First-principles data

r2SCAN+rVV10 predicts that orthorhombic PtAs₂ [Pbca, no. 61] has a volume per atom of 18.2 Å³ per atom. Experimentally, PtAs2 (Pa-3) has a volume of 17.71 Å³/atom (diffraction). r2SCAN meta-GGA gives monoclinic Ta₆Ga₂Ge₉As [C2, no. 5] a volume per atom of 16.0 Å³ per atom. r2SCANh predicts that tetragonal Zn₁₄AuInS₁₆ [I4̄2m, no. 121] has a volume per atom of 20.1 Å³ per atom. r2SCAN meta-GGA predicts that monoclinic WB₂O₆ [P2/c, no. 13] has a volume per atom of 11.8 Å³ per atom. r2SCAN meta-GGA predicts that tetragonal Ti₄N₅ [P4̄m2, no. 115] has a volume per atom of 10.9 Å³ per atom. r2SCAN meta-GGA predicts that hexagonal Ti₂Ta₂AlC₃ [P6₃mc, no. 186] has a volume per atom of 12.3 Å³ per atom. r2SCAN meta-GGA predicts that BeSiP2 [Cmmm] has a volume per atom of 17.5 Å³ per atom. r2SCAN meta-GGA gives KTlTiO3 [Pbcm] a volume per atom of 16.4 Å³ per atom. r2SCAN+rVV10 predicts that orthorhombic Pt₂Cu [Pnma, no. 62] has a volume per atom of 14.0 Å³ per atom. r2SCAN meta-GGA gives cubic Mo₃Pd₂₅In₄ [Fm3̄m, no. 225] a volume per atom of 15.5 Å³ per atom. r2SCAN meta-GGA gives Ra4Te3 [R-3m] a volume per atom of 54.0 Å³ per atom. r2SCAN+U gives monoclinic K₂Ni₂Si₂O₇ [C2/m, no. 12] a volume per atom of 13.8 Å³ per atom.